Simulation summary

Crystal & Space group & Functional & Remark & Result & experiment \\
\hline
Ni$_{3}$Sc$_{2}$P$_{4}$ & P$\bar{4}$m2, tetragonal & r2SCAN & - & bulk modulus B 153 GPa & - \\
As$_{3}$Se$_{4}$ & C2/m, monoclinic & r2SCAN+rVV10 & - & current spin polarization (I$_{maj}$ − I$_{min}$)/(I$_{maj}$ + I$_{min}$) 0.00 %; rms Fermi velocity 6.08 10⁵ m/s; ħω_p (minimum over directions) 1.64 eV; ρ × λ 33.8 10⁻¹⁶ Ω m²; ρλ along the best axis 20.7 10⁻¹⁶ Ω m²; ρλ figure of merit along the least favorable axis 74.3 10⁻¹⁶ Ω m² & - \\
platinum digermanide & Pnnm, orthorhombic & the Boltzmann equation for a metal (on r2SCAN's electron-phonon coupling, with PBEsol's spin-orbit correction) & - & 300 K mean free path of conduction electrons 6.9 nm; electron-phonon resistivity ρ$_{e}$-ph at T = 300 K 31.24 micro-ohm cm; line resistivity at 8 nm linewidth and 300 K (square cross-section, r2SCAN with any spin-orbit coupling correction) 35.3 micro-ohm cm; r2SCAN Drude scattering time τ of electrons at 300 K, including any SOC correction 10.1 fs; ρ$_{max}$/ρ$_{min}$ over directions (r2SCAN, SOC-corrected where applicable) 2.26; electrical resistivity due to phonon scattering at 300 K in the direction of highest conductivity (r²SCAN plus any spin-orbit coupling correction) 21.14 micro-ohm cm & resistivity = 28.2 μΩ cm \\
Cu$_{5}$GeP(001) slab & P4/mmm, tetragonal & r2SCAN & - & surface energy γ 1.13 J m-2 & - \\
Ti3O5 & C2/m & r2SCAN+DMFT at 600 K with no U on the anions & - & optical spectral weight ratio SW_DMFT/SW_band (0.5 eV cutoff) 53 %; visible light transmittance of a 10 nm metal film (DMFT) 86 %; DMFT solar absorptance of a flat surface 76.7 %; DMFT-calculated linear absorption coefficient for 5000 nm light 8.6 per μm; DMFT reflectance at 5000 nm 60 %; energy gap of the paramagnetic phase in the DMFT optical-response calculation 0.0 eV & band gap = 0.3 eV (single crystal, 295 K, onset of optical conductivity from polarized reflectivity) \\
Ni$_{2}$Se$_{3}$(11$\bar{2}$2) slab & P$\bar{3}$1c, trigonal & r2SCAN+rVV10 & - & surface energy γ 0.74 J m-2 & - \\
Pt$_{2}$Te$_{3}$ & R$\bar{3}$m, rhombohedral & the Boltzmann equation for a metal (r2SCAN, scaled by Ziman's formula, with PBEsol's spin-orbit correction) & - & electrical resistivity due to phonon scattering at 77 K in the Ziman approximation, using r2SCAN with any correction for spin-orbit interaction 6.43 micro-ohm cm & - \\
Sr2Sn & Pnma & r2SCAN & - & density 4.25 g/cm³; decomposition energy ΔE$_{d}$ (compound minus competing phases) -65 meV/atom; E$_{coh}$ per atom 3.04 eV/atom & density = 4.29 g/cm³ (NiSiTi type, X-ray diffraction) \\
BaTi2O5 & C2 & r2SCAN+rVV10 & - & mean atomic volume 12.6 Å^3/atom & volume = 12.70 Å³/atom (293 K, diffraction) \\
Sc$_{2}$SrS$_{4}$ & Pnma, orthorhombic & HSE06 & - & calculated E$_{g}$^dir 2.29 eV & - \\
MgZrNb2O8 & P2 & r2SCAN & - & magnetic moment 0.00 μ_B/atom & - \\
Mg2Ni3Zn & R-3m & r2SCAN & - & bulk modulus B 122 GPa & - \\
Zr2Zn & I4/mmm & vdW-DF-cx & - & magnetic moment 0.00 μ_B/atom & - \\
inverse spinel zinc orthostannate & Imma, orthorhombic & r2SCAN+rVV10 & - & phononic thermal conductivity κ$_{ph}$ parallel to the crystallographic a axis at 300 K from the BTE at the r2SCAN level 13.38 W/m·K; b-axis lattice thermal conductivity at 300 K from the Boltzmann transport equation with r2SCAN 16.35 W/m·K; κ$_{ph}$ ∥ c (300 K, BTE, r2SCAN) 12.54 W/m·K; thermal-conductivity-weighted median phonon mean free path at 300 K from r2SCAN BTE calculations 155.7 nm; average lattice thermal conductivity κ$_{L}$ at 300 K without isotope scattering (Boltzmann transport equation, r2SCAN) 14.38 W/m·K; r2SCAN BTE 4ph share of heat-carrying phonon scattering at T = 300 K 6.0 % & - \\
orthorhombic zinc germanium nitride(210) slab & - & r2SCAN & may be polar & surface energy γ 1.97 J m-2 & - \\
orthorhombic calcium titanium oxide & - & HSE06 & - & calculated E$_{g}$^dir 3.92 eV & smallest direct gap = 3.5 eV (orthorhombic perovskite, Gamma-Gamma, approximate) \\